{"formula": "In2Ga2PAs3", "sg": "R3m", "case": "at 4 GPa", "xc": "HSE", "calculated energy gap [eV]": 0.85}
{"formula": "MgHf3N4", "sg": "Pm-3m, #221", "xc": "OFR2", "calculated energy gap [eV]": 0.00}
{"formula": "zincblende BeS", "xc": "HSE", "calculated energy gap [eV]": 4.07, "measured": "band gap = 5.5 eV"}
{"formula": "SnPbGe4S2Te4", "sg": "Cm, #8", "xc": "DD-PBE0", "calculated energy gap [eV]": 0.69}
{"formula": "Ba3Ti2S7", "sg": "I4/mmm, #139", "case": "pressure: 0.5 GPa", "xc": "HSE", "remark": "doubtful", "calculated energy gap [eV]": 0.61}
{"formula": "rhombohedral Bi2Te3", "xc": "HSE06+D3(BJ)", "calculated energy gap [eV]": 0.61, "measured": "band gap = 0.13 eV (trigonal)"}
{"formula": "LaCu2BiO2Se2", "sg": "P4mm, #99", "case": "biaxial ε_∥ = +1%, (100) plane", "xc": "HSE", "calculated energy gap [eV]": 0.92}
{"formula": "Y2ZrP3", "sg": "I4/mmm, #139", "xc": "r²SCAN+SOC", "calculated energy gap [eV]": 0.00}
{"formula": "rocksalt MgSe", "case": "-3% strain along [111], no Poisson relaxation", "xc": "RS-DDH", "calculated energy gap [eV]": 2.62, "measured": "unstrained MgSe (zinc blende, F-43m): band gap = 4.05 eV (300 K)"}
{"formula": "Ag2P2O7", "sg": "C2/m, #12", "xc": "r²SCAN+rVV10", "remark": "doubtful: the gap is so narrow that the bands may be crossed or inverted", "calculated energy gap [eV]": 0.04}
{"formula": "NaCl-type HfC", "case": "+1.5% uniaxial deformation along [110]", "xc": "OFR2", "calculated energy gap [eV]": 0.00}
{"formula": "LiSrCuCl6", "sg": "P312", "xc": "HISS", "calculated energy gap [eV]": 2.01}
{"formula": "Zr2InN MAX phase", "case": "biaxial ε_∥ = -0.75%, (0001) plane", "xc": "HSE", "calculated energy gap [eV]": 0.00}
{"formula": "Sc3NiCu2", "sg": "Cmmm, #65", "xc": "GGA-PBEsol", "calculated energy gap [eV]": 0.00}
{"formula": "scheelite-type BaWO4", "sg": "I41/a", "case": "-2% biaxial strain in the (001) plane", "xc": "DSH", "calculated energy gap [eV]": 8.13}
{"formula": "r-BN", "sg": "R3m, #160", "case": "biaxial ε_∥ = -1.5%, (0001) plane", "xc": "DD-RSH-CAM", "calculated energy gap [eV]": 6.55, "measured": "unstrained BN (3-layer polytype, R3m): optical gap = 5.95 eV (8 K, micro-photoluminescence)"}
{"formula": "CaAg2S2", "sg": "P-3m1", "xc": "HSE", "calculated energy gap [eV]": 1.88}
{"formula": "Zn5S2Te3", "sg": "Imm2, #44", "xc": "r²SCANh", "calculated energy gap [eV]": 1.88}
{"formula": "ZrAuGa", "sg": "F-43m, #216", "xc": "sX-LDA", "calculated energy gap [eV]": 0.41}
{"formula": "Zn2Hg3Te5", "sg": "I-4m2", "xc": "evGW0@r²SCAN", "calculated energy gap [eV]": 0.76}
{"formula": "SrCuF4", "sg": "I4/mcm, #140", "xc": "HSE", "calculated energy gap [eV]": 5.26}
{"formula": "Ti2NbAl2", "sg": "Amm2, #38", "case": "at the lattice parameters of Ti2VAl2", "xc": "HSE", "calculated energy gap [eV]": 0.00}
{"formula": "CdSnS2", "sg": "C2/m, #12", "case": "at the lattice parameters of PbSnS2", "xc": "HSEsol", "calculated energy gap [eV]": 0.59}
{"formula": "CsGaPH", "sg": "P3m1, #156", "xc": "M06", "calculated energy gap [eV]": 2.79}